compound	space group	method	average volume per atom [A^3/atom]	experimental value
Ga5AlN6	P31m	GGA-PBEsol	11.2	-
AlInPAs	Cm	GGA-PBE	24.7	-
LaTaO4	Cmc21	GGA-PBE	14.0	volume 13.70 Å³/atom (diffraction)
Al	Fm-3m	GGA-PBEsol	16.2	volume 16.41 Å³/atom (diffraction)
Pt3Au2Cu	C2/m	MACE-MPA-0 (machine-learned potential)	15.8	-
SnPbSi6	R3m	GGA-PBE	24.3	-
Sr2ZrTiO6	I4/m	rigid-ion Morse (force field)	13.1	-
ZrTa2C3	Immm	SevenNet-l3i5 (machine-learned potential)	11.8	-